Computed values

| Crystal | Symmetry | Case | Theory | Remark | Result | observed |
|---|---|---|---|---|---|---|
| Cr6O | P-31m | - | BLYP | - | near-Fermi-level density of states (DOS, window half-width ≈ 0.2 eV) 1.210 states/eV per atom | - |
| Cs3TlF4 | R3m | ε_biax = +1% in the (0001) plane | evGW0@r²SCAN | - | computed energy band gap 6.95 eV | - |
| rutile-type ZrO2 | - | ε_biax = +3% in the (001) plane | r2SCAN meta-GGA | - | lattice constant a 5.016 Å; lattice parameter c 3.204 Å; mass per unit volume 5.077 g/cm³; average distance from each atom to its closest neighbor 2.112 Å; shortest O–neighbor distance in the first coordination shell 2.112 Å; distance from oxygen to the furthest atom in its first coordination sphere 2.170 Å | unstrained ZrO2 (phase not stated): density 5.68 g/cm³ (powder, 298 K) |
| Rh2Cu3 | I4/mmm | - | WC | - | near-Fermi-level density of states (DOS, window half-width ≈ 0.2 eV) 1.222 states/eV per atom; spin polarisation near the Fermi level -18.53 %; maximum site-projected spin moment 0.406 μB | - |
| Ba2SnO4 | Pbam | - | WC | doubtful: it includes the strain energy of another functional's geometry | formation energy -2.30 eV per atom | - |
| NaCl-type ScSe | - | +1.5% equibiaxial strain in (110), other strain components zero | r2SCAN meta-GGA | - | computed energy band gap 0.00 eV | - |
| AgCuHgSnTe4 | I-4 | at a pressure of 4 GPa | DFT (PBEsol) | - | lowest optical phonon frequency at Γ (imaginary shown as negative) 13.73 1/cm | - |
| B4Se4Cl3F | Amm2 | - | MGGAC | - | harmonic average of the effective mass of holes over crystal directions 0.924 m_0 | - |
| In3Al2Sb3As2 | R3m | at a pressure of 1.5 GPa | r2SCAN meta-GGA | - | lowest optical phonon frequency at Γ (imaginary shown as negative) 27.52 1/cm | - |
| Mo5As2P3 | P-6m2 | - | r2SCAN meta-GGA | - | volume per atom 15.1 Å^3/atom | - |
| MoP2 | C2/m | ε_biax = +3% in the (001) plane | r²SCAN+D3(BJ) | - | near-Fermi-level density of states (DOS, window half-width ≈ 0.2 eV) 0.291 states/eV per atom; elastic strain energy 27.23 meV per atom; avg. in-plane stress (+ = tension) 9.419 GPa | - |
| Cd2Cu5O7 | R3m | - | MACE-MPA-0 (machine-learned potential) | - | formation energy -0.68 eV per atom | - |
| SrAs3 | C2/m | on the lattice of BaAs3 | WC | - | near-Fermi-level density of states (DOS, window half-width ≈ 0.2 eV) 0.120 states/eV per atom | - |
| LaYCu2O4 | P-3m1 | - | HSE06 hybrid DFT | - | volume per atom 16.7 Å^3/atom | - |
| SrMgZnGa2 | I-4m2 | - | r²SCAN+D3(BJ) | - | near-Fermi-level density of states (DOS, window half-width ≈ 0.2 eV) 0.389 states/eV per atom | - |
| CaLaAg2As2 | P-3m1 | in the unit cell of CaLaPd2As2 | r2SCAN meta-GGA | - | near-Fermi-level density of states (DOS, window half-width ≈ 0.2 eV) 0.313 states/eV per atom; intraband plasma frequency ωp (isotropic average) 2.715 eV; ħω_p,ab 3.082 eV; intraband plasma frequency ωp (E ∥ c) 1.766 eV; directionally averaged resistivity–mean free path product 29.49 10⁻¹⁶ Ω m²; (ρλ)_ab 23.33 10⁻¹⁶ Ω m² | - |
| KAg3TiSe4 | P-43m | - | r²SCAN+D3(BJ)-ATM | - | ε(0) 6.3 | - |
| CdZn2Se3 | P31m | on the lattice of CdZn2S3 | HSE06 hybrid DFT | - | computed minimum direct energy gap 2.502 eV | - |
| Ba2N2H | C2/c | - | AM05 | - | volume per atom 20.3 Å^3/atom | - |
| Cu2Te2Se | R-3m | - | HSE06 hybrid DFT | - | volume per atom 22.1 Å^3/atom | - |
| BN | F-43m | - | CHGNet 0.3.0 (machine-learned potential) | - | volume per atom 5.9 Å^3/atom | volume 5.91 Å³/atom (diffraction) |
| GdLiO2 | R-3m | - | DFT (PBEsol) | - | incompressibility 99 GPa | - |
| YNi2Zn | P63/mmc | - | DFT (PBEsol) | - | volume per atom 15.8 Å^3/atom | - |
| K2HfWO6 | Fm-3m | - | HSE06 hybrid DFT | doubtful | electron effective mass 0.48 m_0 | - |
| TiNb2CN2 | P3m1 | - | r2SCAN meta-GGA | - | mass per unit volume 7.031 g/cm³; average distance from each atom to its closest neighbor 2.201 Å; lattice constant a 2.975 Å; lattice parameter c 8.433 Å; mean distance d_avg of the 6 nearest atoms from the Nb site 2.225 Å | - |
| MgZnO2 | P3m1 | +2% biaxial strain in the (0001) plane | HSE06 hybrid DFT | - | computed energy band gap 3.36 eV | MgZnO2 (alloy, P63mc): band gap 4.5 eV (film) |
| Mg2BiSbO6 | R-3 | - | HSE06+BSE | - | binding energy of the first direct exciton 0.621 eV; energy of the first bright exciton 3.731 eV; n_BSE(589 nm) 2.276 | - |
| GaAl3As3Sb | P3m1 | - | r2SCAN meta-GGA | - | volume per atom 24.4 Å^3/atom | - |
| ScCuIn | P63/mmc | - | DFT (PBEsol) | - | Debye temperature ΘD from the average sound velocity 326.7 K | - |
| ScPdCoIn | F-43m | - | DFT (PBEsol) | - | Debye temperature ΘD from the average sound velocity 323.7 K | - |
| In4GaN5 | Immm | - | PET-MAD-S 1.6 (machine-learned potential) | - | formation energy 0.04 eV per atom | - |
| Sr2H3Br | P-3m1 | - | r2SCAN meta-GGA | - | harmonic average of the effective mass of holes over crystal directions 0.358 m_0 | - |